First-principles data

Fe2P2O7 in C2/m, +1% uniaxial strain along [010] by DFT-HSE06 => volume per atom 11.0 Å^3/atom [lab value: unstrained Fe2P2O7 (P21/c): volume 10.37 Å³/atom (296 K, diffraction)]
Cu3Pd3In2SnSb in Pm, No. 6 by DFT-r2SCAN => density of states within about 0.2 eV of the Fermi energy 0.272 states/eV per atom
rock-salt plutonium antimonide by MACE-MPA-0 (machine-learned potential) => bulk modulus B0 48 GPa [lab value: bulk modulus 68 GPa]
Cu6MgGe in Cmmm, Cmmm order by PET-OMat-S (machine-learned potential) => G_VRH 28.01 GPa, VRH-averaged elastic modulus E 77.43 GPa, highest Gamma-point phonon wavenumber of the calculated cell 301.6 cm-1, energy relative to the P4/mmm ordering 5.066 meV per atom, ν_VRH 0.383, vL (polycrystal) 4.388 km s⁻¹
Cs4Na2SbP in P-6m2 by DFT-PBEsol => elastic-constant Debye temperature TD 132.9 K
Y2S3 in Fddd, -2% biaxial strain in the (001) plane by DFT-HSE06 => theoretical E_gap 2.56 eV [lab value: unstrained Y2S3 (monoclinic, P21/m): band gap 2.58 eV]
Ca2MgTl4Al2 intermetallic in P1, No. 1 by PET-OMAD-S (machine-learned potential) => volume per atom 24.6 Å^3/atom
HfTi7N8O4 in Imm2, No. 44 by DFT-PBEsol (remark: without LO-TO splitting) => maximum zone-center phonon frequency (no LO-TO splitting) 911 cm-1